| Formula | Symmetry | System | Method | Remark | Result | lab value |
|---|---|---|---|---|---|---|
| Zr | Fm-3m | - | AM05 | - | density of states within about 0.2 eV of the Fermi energy 1.512 states/eV per atom; average band velocity magnitude at E_F 4.805 10⁵ m/s | - |
| rock salt ZrN | - | - | PBE | - | density of states within about 0.2 eV of the Fermi energy 0.332 states/eV per atom; average band velocity magnitude at E_F 10.19 10⁵ m/s; VRH shear modulus G 151.6 GPa; E_VRH 378.9 GPa; elastic stiffness constant C11 533.0 GPa; elastic stiffness constant C12 112.2 GPa | shear modulus = 160 GPa, Young's modulus = 510 GPa (fcc), C11 = 471 GPa (295 K, neutron scattering), C12 = 88 GPa (295 K, neutron scattering) |
| V2SiGe | No. 47 | - | PBEsol | - | density of states within about 0.2 eV of the Fermi energy 0.704 states/eV per atom; average band velocity magnitude at E_F 4.060 10⁵ m/s | - |
| TiCoNi2Al2 | Amm2 | - | r²SCAN | - | density of states within about 0.2 eV of the Fermi energy 0.595 states/eV per atom | - |
| Zr2TiPdSi4 | No. 6 | ε_biax = +2.4% in the (010) plane, all other strains zero | r²SCAN | - | density of states within about 0.2 eV of the Fermi energy 0.515 states/eV per atom; E_strained − E_unstrained 13.78 meV/atom; mean in-plane stress (negative in compression) 5.198 GPa | - |
| TaW4 | No. 12 | -1.2% (001) biaxial strain | PBEsol | - | density of states within about 0.2 eV of the Fermi energy 0.379 states/eV per atom; E_strained − E_unstrained 7.749 meV/atom; mean in-plane stress (negative in compression) -6.421 GPa | - |
| MgCu3S2Se2 | No. 156 | - | PBEsol | - | density of states within about 0.2 eV of the Fermi energy 0.600 states/eV per atom; VRH shear modulus G 14.93 GPa; E_VRH 42.04 GPa; elastic stiffness constant C11 96.57 GPa; elastic stiffness constant C12 70.04 GPa; elastic stiffness constant C13 56.84 GPa | - |
| YLiSi | No. 189 | - | PW91 | doubtful | density of states within about 0.2 eV of the Fermi energy 0.100 states/eV per atom | - |
| RhPt | No. 123 | - | PW91 | - | density of states within about 0.2 eV of the Fermi energy 1.721 states/eV per atom | - |
| Nb2CGe MAX phase | P63/mmc | - | vdW-DF-cx | - | density of states within about 0.2 eV of the Fermi energy 0.376 states/eV per atom | - |
| MoC | No. 225 | lattice parameters set to VC values | AM05 | - | density of states within about 0.2 eV of the Fermi energy 0.501 states/eV per atom | - |
| beta-NiGa | - | - | PBEsol | - | density of states within about 0.2 eV of the Fermi energy 0.428 states/eV per atom; average band velocity magnitude at E_F 7.319 10⁵ m/s | - |
| TiPtAl2 | Fm-3m | - | r²SCAN | - | density of states within about 0.2 eV of the Fermi energy 0.443 states/eV per atom; average band velocity magnitude at E_F 4.363 10⁵ m/s; spin polarization near the Fermi level 81.25 %; VRH shear modulus G 72.62 GPa; E_VRH 188.2 GPa; elastic stiffness constant C11 221.6 GPa | - |
| Fe4Co3Ni | Cmmm | -0.75% uniaxial strain along [010] | r²SCAN | - | density of states within about 0.2 eV of the Fermi energy 0.753 states/eV per atom; spin polarization near the Fermi level -65.16 %; largest atomic spin magnetic moment 3.055 μB | - |
| K2WCl6 | Fm-3m | - | r²SCAN | - | density of states within about 0.2 eV of the Fermi energy 1.159 states/eV per atom; VRH shear modulus G 8.34 GPa; E_VRH 21.61 GPa; elastic stiffness constant C11 24.70 GPa; elastic stiffness constant C12 14.07 GPa; elastic stiffness constant C44 11.28 GPa | - |
| ZrTiSi4 | No. 22 | ε_biax = +1.6% in the (010) plane, all other strains zero | r²SCAN | - | density of states within about 0.2 eV of the Fermi energy 0.339 states/eV per atom; E_strained − E_unstrained 9.808 meV/atom; mean in-plane stress (negative in compression) 6.258 GPa | - |